Simulation summary

| compound | symmetry | system | method | remark | calculated electronic band gap [eV] | experiment |
|---|---|---|---|---|---|---|
| YCo$_{3}$Ni$_{2}$ | P6/mmm | parallel spin configuration | OFR2 | - | 0.00 | - |
| Ir3WO8 | Immm | - | HSE06 | - | 0.00 | - |
| LuRh$_{2}$Ni | P4/mmm | at the lattice parameters of LuPt$_{2}$Ni | mTASK | - | 0.00 | - |
| KLaSn$_{2}$O$_{6}$ | I$\bar{4}$2m | - | HSE06@PBE | - | 3.35 | - |
| Ta5Si2C7 | R3m | - | TM | - | 0.00 | - |
| Fe$_{5}$Ga | P4/mmm | at the lattice parameters of Fe$_{5}$Si | r2SCAN+SOC | - | 0.00 | - |
| Ca$_{3}$Fe$_{2}$O$_{5}$Cl$_{2}$ | I4/mmm | - | PBEsol+DMFT | - | 2.23 | optical gap = 2.08 eV (from a direct-gap Tauc fit, at an unstated temperature, by optical absorption) |
| K$_{5}$PtCuO$_{2}$ | P4/mmm | - | HSE06 | - | 0.78 | - |
| Ti8NiZn3 | P4/mmm | - | HSE06 | - | 0.00 | - |
| Rh$_{2}$ZnPdBi$_{8}$ | I4/mmm | - | r2SCAN | - | 0.00 | - |
| La$_{6}$IrO$_{12}$ | R$\bar{3}$ | - | revPBE0 | doubtful: the run may have ended in a false, metastable or unconverged electronic or spin state | 2.17 | - |
| Cs3FeSe4 | I4/mmm | - | r2SCAN | not the ground state; doubtful: the cell isn't fully relaxed | 0.13 | - |
| Sc3FeO6 | R-3 | - | r2SCAN | not the ground state | 1.61 | - |
| HgBeP | P6$_{3}$/mmc | at the lattice parameters of NaBeP | LDA | - | 0.00 | - |
| AgInSb | R3m | - | LDA | - | 0.00 | - |
| Cd$_{3}$HgTe$_{4}$ | Pmm2 | - | evGW0@r2SCAN | - | 1.02 | Cd0.75Hg0.25Te (alloy, F-43m): optical gap = 1.03 eV (film, electrodeposited, annealed at 300 C, optical absorption) |
| W2MoSe4Te2 | P3m1 | +0.75% biaxial strain in the (0001) plane | HSE06+D3 | - | 1.17 | - |
| ZrTeS$_{4}$ | P2/m | - | RS-DDH | - | 1.37 | - |
| CaC4O4 | I41/amd | +1.6% uniaxial strain along [100] | PBEsol+D3 | - | 3.92 | - |
| CaLaAgS$_{2}$Se | Cmcm | at the lattice parameters of PbLaAgS$_{2}$Se | GW (G0W0 from r2SCAN) | - | 2.92 | - |
| Al$_{4}$InGaP$_{4}$As$_{2}$ | Cm | +3% [001] uniaxial strain | HSE06 | - | 2.01 | - |
| Ag$_{3}$NO$_{3}$Se | R3c | - | HSE06 | - | 1.78 | - |
| V$_{2}$InC | P6$_{3}$/mmc | - | PBEsol | - | 0.00 | - |
| Sc$_{2}$GaAlN$_{4}$ | I$\bar{4}$ | -3% [110] uniaxial strain | r2SCAN-L | - | 2.90 | - |
| Ru$_{4}$CoAu$_{4}$ | I4/mmm | -1.2% biaxial strain parallel to (100) | r2SCAN | - | 0.00 | - |
| Cu$_{7}$Si$_{2}$ | P$\bar{3}$m1 | under an applied pressure of 12 GPa | HSE06 | - | 0.00 | - |
| MgCdS2 | P3m1 | +2% biaxial strain in the (10-10) plane | HSE06 | - | 2.83 | - |
| MgCd2Te3 | C222 | C222 order with 13% unlike pairs | HSE06 | - | 1.46 | - |
| TaNbN$_{2}$ | Imm2 | -1% biaxial strain parallel to (001) | PBEsol | - | 0.34 | - |
| Co6Zn3Al2Ga | Cmmm | on the lattice of Ir6Zn3Al2Ga | GAM | - | 0.00 | - |
| SrPdCu4 | P-6m2 | +1.5% biaxial strain in the (0001) plane, other dimensions held | HSE06 | - | 0.00 | - |
| infinite-layer LaNiO$_{2}$ | - | +1.6% [001] uniaxial strain | HSE06 | - | 0.00 | - |